Computed values

DFT-PBEsol run on tetragonal ordered LiCl0.5Br0.5 (P4/mmm), neutral Li self-interstitial, 32-atom cell finished: net magnetic moment of the simulation cell (spin only) = 1 Bohr magnetons, largest atomic spin magnetic moment = 0.884 Bohr magnetons
MACE-MPA-0 (machine-learned potential) run on orthorhombic titanium tungsten vanadium germanide (TiWV2Ge8) (C222) finished: E_form = -0.19 eV/atom
DFT (LDA) run on orthorhombic ordered InBr0.5I0.5 (Amm2), 2D slab, 2 layers finished: reciprocal of the direction-averaged inverse hole effective mass = 0.156 m_e
PET-OMat-S (machine-learned potential) run on tetragonal ScCu2PS2 (I4/mmm) finished: E_form = -0.50 eV/atom
DFT-PBEsol run on monoclinic Hg3S2Se (Cm) finished: mean bond length at the Hg site for 4-fold coordination = 2.582 Å
HSE06@PBE run on wurtzite AlN (P63mc), (11-20) surface, 4.7 Å film finished: E_vac − E_CBM = 3.01 eV [measured: AlN (P63mc): electron affinity = 1.9 eV]
DFT-PBEsol run on Cu2O (Pn-3m), (111) surface, 7.3 Å film finished: E_vac − E_CBM = 4.26 eV [measured: Cu2O (cuprite, Pn-3m): electron affinity = 3.2 eV]
PET-OMat-S (machine-learned potential) run on monoclinic Fe-Co-Ni compound Fe5Co2Ni3 (P2/m) finished: lowest Γ-point phonon frequency excluding acoustic modes (imaginary reported as negative) = 70.16 cm^-1